First-principles data

PET-OMat-S (machine-learned potential) gives tetragonal Zn6WHf (P4/mmm) a volume per atom of 15 A^3/atom. SevenNet-l3i5 (machine-learned potential) gives tetragonal VLi2Se2 (P-4m2) (+4.5% shear strain between [001] and [100]) an E(ε) − E(0) of 1.697 meV per atom and a shearing stress of 0.578 GPa. HSE06@PBE predicts that trigonal Mo2W2Se7Te (P3m1) (+2% biaxial strain in the (0001) plane) has a calculated energy gap of 1.0 eV. GGA-PBEsol predicts that rhombohedral Zn5CdS6 (R3m) (-1% uniaxial strain along [0001]) has a hole eff. mass (directional harmonic avg.) of 0.546 m₀, an E(ε) − E(0) of 0.797 meV per atom and a σ (uniaxial, tension positive) of -1.143 GPa. PBE+D3(BJ) gives trigonal Sn2NbS3Se3 (P3m1) an enthalpy of formation of -0.6 eV atom⁻¹. LDA predicts that clausthalite (lead selenide) has a volume per atom of 27 A^3/atom. Measurements on PbSe (Fm-3m) find a volume of 28.67 Å³/atom (298 K, diffraction). GGA-PBE predicts that monoclinic InSc4N5 (C2/m) (-1% uniaxial strain along [100]) has a volume per atom of 12 A^3/atom. GW (G₀W₀@LDA) predicts that sphalerite (zinc sulfide) (-1% biaxial strain in the (111) plane) has a calculated lowest direct band-gap energy E_dir of 3.192 eV. Experiment gives unstrained ZnS (zinc blende, F-43m) a band gap of 3.7 eV.